cerium silicide CeSi₂ (No. 191) by DFT (r2SCAN) => calculated bandgap 0.0 eV; vs lab value: CeSi2 (I41/amd): band gap = 0 eV (a metal, no gap)
intermetallic Sc₂IrAl₃ (No. 194) by DFT (r2SCAN) => average volume per atom 17 Å3/atom
Rb2PdI5 (C2/m) by r2SCAN+rVV10 => calculated density 4.60 g cm⁻³, signed distance to the hull of all other phases (positive above) 18 meV atom⁻¹, E_coh 2.63 eV per atom
Li2Fe3Ni9P7 (P-6) by DFT (r2SCAN) => maximum on-site magnetic moment 2.57 μ_B, magnetisation μ_0M 0.00 T, magnitude of the spin polarisation of the Fermi-level density of states 0.0 %, min(E_non-FM) − E_FM -39.2 meV per magnetic atom
MnPtBe4 (F-43m) by DFT (r2SCAN) => calculated density 8.06 g cm⁻³, signed distance to the hull of all other phases (positive above) -42 meV atom⁻¹, E_coh 4.53 eV per atom, DOS at E_F 0.01 per eV per atom
manganese aluminum osmium oxide Mn₂AlOsO₆ (No. 14) by r2SCAN+U => calculated minimum direct band gap 1.08 eV
Ta₂O₃Cl₄ (No. 12) by r2SCAN+rVV10 => E_form -2.3 eV per atom
LuTeBr (Pmmn) by G0W0 with spin-orbit coupling => calculated bandgap 2.4 eV